Calculated properties

With LDA, we obtain for orthorhombic calcium stannate an E_form of -2.68 eV/atom.
Calculations on monoclinic PdTa2S3Se3 [#8] with r²SCAN (remark: doubtful: it includes the strain energy of another functional's geometry) yield an E_form of -0.88 eV/atom.
Calculations on hexagonal TaMo2SnSe8 (tantalum molybdenum tin selenide) [#187] with PBE+D3(BJ) yield an E_form of -0.51 eV/atom.
With optB88-vdW, we obtain for MnP-type platinum silicide (remark: doubtful: it includes the strain energy of another functional's geometry) an E_form of -0.55 eV/atom. In the lab, it shows a formation enthalpy of -120 kJ/mol (298.15 K).